Calculated properties

| Crystal | Space group | Case | Functional | Remark | Calculated least direct gap [eV] | experimental value |
|---|---|---|---|---|---|---|
| zincblende InAs | #216 | geometry: r2SCAN-rVV10 | r2SCAN0 | - | 1.21 | band gap = 0.36 eV (zinc blende) |
| δ-Y2S3 | P21/m | on the r2SCAN structure | HLE17 | - | 2.11 | band gap = 2.58 eV (monoclinic) |
| CdIn2S4 | Fd-3m | - | r2SCAN meta-GGA | - | 1.89 | smallest direct gap = 2.47 eV (300 K, photovoltaic effect) |
| ICl | P21/c | - | RPBE | it relaxed far from the starting structure | 2.01 | - |
| Li2PbGeS4 | I-42m | - | HSE06 hybrid DFT | - | 3.10 | - |
| bismuthinite (Bi2S3) | - | - | rVV10 | - | 1.25 | Bi2S3 (Pnma): smallest direct gap = 1.7 eV (electrodeposited film) |
| NaYTe4O10 | P42/nbc | on the r2SCAN structure | PBE0 | - | 5.23 | - |
| fluorite CaF2 | - | - | r2SCANh | - | 9.34 | smallest direct gap = 12.1 eV (far-UV reflectance) |
| VNdO4 | #141 | at the r²SCAN equilibrium geometry | r2SCAN0 | 4f levels left out | 5.57 | optical gap = 3.72 eV (zircon, single crystal, 298 K, direct, from Urbach-edge fit, optical absorption) |
| Na2Te | #225 | - | revPBE | - | 2.09 | - |
| Ga4Pb4GeS12 | #114 | at the r²SCAN equilibrium geometry | HSE06 hybrid DFT | - | 3.25 | band gap = 2.35 eV (optical spectrum) |
| orthorhombic TaBiO4 | - | - | r2SCAN meta-GGA | - | 3.57 | TaBiO4 (P-1): band gap = 3.06 eV (powder, UV-vis diffuse reflectance) |
| hexagonal GaS | - | - | r2SCANh | - | 2.96 | smallest direct gap = 2.79 eV (powder, diffuse reflectance) |
| Rb4GeP4S12 | #15 | - | PBE0 | - | 4.15 | - |
| In4Te3 | #58 | - | HSE06+D3 | - | 0.50 | band gap = 0.48 eV (In4Se3 type, orthorhombic, direct) |
| CeNaP2Se6 | #14 | geometry: r2SCAN-rVV10 | PBE0 | - | 3.60 | - |